Within B3LYP, Al6As5Sb in C222 (at 1 GPa) is found to have a calculated band gap of 2.4 eV.

rhombohedral HfSe2 in R-3m, #166 (at 2 GPa) was studied in revPBE0, where its calculated band gap equals 1.5 eV. Measurements on HfSe2 (1T octahedral layered, P-3m1) at ambient pressure find a band gap of 1.13 eV.

Within PBEsol+D3(BJ), monoclinic K2HOCl in P21/m, #11 (+2% uniaxial strain along [001], other dimensions held) is found to have a calculated band gap of 3.7 eV.

Within TASK, rhombohedral ZnSiN2 in R3m, #160 (at 2.5 GPa) is found to have a calculated band gap of 1.9 eV.

monoclinic Cu2SiS3 (+1.2% uniaxial strain along [001]) was studied in PBE0, where its calculated band gap equals 3.1 eV. Experiment gives unstrained Cu2SiS3 (Cc) a band gap of 2.56 eV (powder).

Within PBE0, MoBr3 in R-3c (remark: not the ground state) is found to have a calculated band gap of 2.9 eV.

tetragonal Li2LaAlO4 in I-42m, #121 (+1.6% biaxial strain in the (110) plane) was studied in optB88-vdW, where its calculated band gap equals 4.5 eV.

rhombohedral Ag2PbSe2O8 in R-3m, #166 was studied in WC, where its calculated band gap equals 1.9 eV.

orthorhombic PtSi in Cmcm, #63 was studied in HSE06, where its calculated band gap equals 0.0 eV. In the lab, PtSi (phase not stated) shows a band gap of 0 eV (metallic, no gap).

Within BEEF-vdW, trigonal ZrMoSe3Te in P3m1, #156 is found to have a calculated band gap of 0.0 eV.

Within HSE06, monoclinic Ba4TeSI2 in P2/m, #10 is found to have a calculated band gap of 0.0 eV.

Sr2NbO4 in I4/mmm (on the lattice of Ba2NbO4) was studied in r²SCAN, where its calculated band gap equals 0.0 eV.